[GGA-PBEsol] rock-salt CsF in Fm-3m: atomic volume = 26 Å^3/atom [observed: volume = 27.11 Å³/atom (diffraction)]
[TPSS] ordered W0.5Mo0.5 in Cmmm, +1.6% [001] uniaxial strain: calculated VBM–CBM gap = 0.0 eV
[MACE-MPA-0 (machine-learned potential)] Hf2SnSe6 in Immm, 1 GPa: atomic volume = 24 Å^3/atom
[PET-OMat-S (machine-learned potential)] Li3Ag2 in P4/mmm: atomic volume = 17 Å^3/atom
[MS2] Ge7C in Amm2 (remark: doubtful: it includes the strain energy of another functional's geometry): ΔE_f = 0.4 eV per atom
[PW91] Al4Ga3P5As2 in R3m: ΔE_f = -0.5 eV per atom
[LDA (VWN)] EuGa4 in I4/mmm, +1.5% (001) biaxial strain (remark: doubtful): mean density of states in a window of roughly ±0.2 eV centred on E_F = 0.398 states/eV per atom, spin polarization near E_F = 30.37 %
[MEAM (force field)] MnFe6Co in P4/mmm: incompressibility = 179 GPa
[GGA-PBE] ordered Hf0.125Zr0.875N in I4/mmm, +1% [100] uniaxial strain: atomic volume = 12 Å^3/atom
[GGA-PBEsol] ordered Ba0.5Sr0.5RuO3 in P4/mmm: ΔE_f = -1.8 eV per atom
[GGA-PBEsol] SnCdZn2O4 in Pm: ΔE_f = -1.3 eV per atom
[LAK] Al6P5N in P31m: CBM effective mass = 0.40 m_0
[GGA-PBE] GaAlN2 in P3m1, +1.5% uniaxial strain along [0001], other dimensions held: CBM effective mass = 0.23 m_0
[PBE0@PBE] tetragonal PbO, +0.75% (001) biaxial strain: calculated minimum direct energy gap = 3.977 eV [observed: unstrained PbO (P4/nmm): smallest direct gap = 2.84 eV (300 K, optical absorption)]
[GGA-PBE] ordered In0.2Ga0.4Al0.4Sb in R3m (remark: without LO-TO splitting): maximum zone-center phonon frequency (no LO-TO splitting) = 310 cm-1
[r²SCAN] hcp Zr, +1% [0001] uniaxial strain: atomic volume = 24 Å^3/atom [observed: unstrained Zr (P63/mmc): volume = 23.28 Å³/atom (diffraction)]